Calculated properties

PBE0 gives InGa3P4 (P-4m2) a calculated E_g of 2.93 eV. In the lab, unstrained Ta2O5 (phase not stated) shows a band gap of 3.85 eV (crystalline). GLLB-SC gives Ta₂O₅ (#25) (under uniaxial strain of -3.6% in the [010] direction) a calculated E_g of 4.51 eV. DFT-PBEsol gives MgLu₂S₄ (#227) (initial structure: Fd-3m) a calculated E_g of 1.84 eV. Measurements on unstrained Tl2As2SnS6 (P-3) find a band gap of 1.68 eV (powder, diffuse reflectance). HSE06@PBE predicts that Tl2As2SnS6 (P-3) (+1% uniaxial strain along [0001]) has a calculated E_g of 1.70 eV. In experiments on WO3 (P21/c), the band gap is 2.7 eV (n-type). HSE06@PBE predicts that WO3 (Pm-3m) has a calculated E_g of 2.19 eV. DFT-r2SCAN gives Te₂MoO₉ (#65) (at a pressure of 9 GPa) a calculated E_g of 1.25 eV. As measured, BiSBr (Pnma) has a band gap of 1.88 eV (SbSI type). DFT (LDA) predicts that demicheleite-(Br) (BiSBr) (Pnma) has a calculated E_g of 1.79 eV. DFT-r2SCAN gives Ta2PdCoSi4 (Pm) (at 3 GPa) a calculated E_g of 0.00 eV. GW (G₀W₀@PBE) gives Li₆PBi (#187) (ε_biax = +0.75% in the (0001) plane) a calculated E_g of 0.88 eV. Measurements on In0.5Al0.5N (alloy, wurtzite, P63mc) find an optical gap of 2.56 eV (film, sputtered on sapphire, degenerate n-type 10^20-10^21 cm-3, Burstein-Moss shifted). HSE06@PBE gives ordered In₀.₅Al₀.₅N (#8) (ε_biax = +2.4% in the (100) plane) a calculated E_g of 2.05 eV. DFT-PBE predicts that InLuO₃ (#155) has a calculated E_g of 2.23 eV. DFT-HSE06 gives an isolated sheet of HfPtSe₂Te₂ a calculated E_g of 0.75 eV. Experimentally, unstrained LiNbO3 (R3c) has an optical gap of 3.85 eV (optical absorption). GLLB-SC predicts that rhombohedral LiNbO₃ (#161) (ε_biax = -1.5% in the (112̄0) plane) has a calculated E_g of 6.01 eV. DFT-PBEsol predicts that Ti₃NbCo₁₂ (#65) (-2.25% biaxial strain parallel to (010), zero out-of-plane strain) has a calculated E_g of 0.00 eV. Experimentally, Mg0.5Zn0.5Ga2O4 (alloy, spinel, Fd-3m) has an optical gap of 4.75 eV (single crystal, optical absorption). PW91 gives ordered Mg₀.₅Zn₀.₅Ga₂O₄ (#216) a calculated E_g of 2.94 eV. DFT-PBE predicts that ilmenite TiFeO₃ (ε_biax = -1.2% in the (0001) plane) has a calculated E_g of 0.00 eV. HSE06@PBE predicts that Mg3Zn5O8 (P3m1) (+3% uniaxial strain along [1-100], other dimensions held) has a calculated E_g of 2.81 eV. vdW-DF-cx predicts that NbV (#65) has a calculated E_g of 0.00 eV. In experiments on Hg3AsSe4I (P63mc), the optical gap is 2.13 eV (taken as an indirect gap, at an unstated temperature, from a Tauc plot of absorption, on a single crystal). HSE06@PBE gives Hg₃AsSe₄I (#186) (at a pressure of 3 GPa) a calculated E_g of 1.87 eV. DFT-HSE06 gives Sr₂PbTiO₆ (#99) ([110]–[001] shear strain: +4.5%) a calculated E_g of 1.91 eV. vdW-DF-cx gives InAlO₃ (#140) a calculated E_g of 0.69 eV. HSE06@PBE gives Na₂CdSnTe₄ (#121) a calculated E_g of 0.85 eV. HSE06@PBE gives PbSrZr₂O₆ (#38) (at the lattice parameters of BaSrZr₂O₆) a calculated E_g of 4.95 eV. When unstrained AlSb (cubic, F-43m) is measured, the band gap is 1.62 eV (298 K). DFT-HSE06 predicts that cubic AlSb (under uniaxial strain of -2.4% in the [110] direction) has a calculated E_g of 1.64 eV.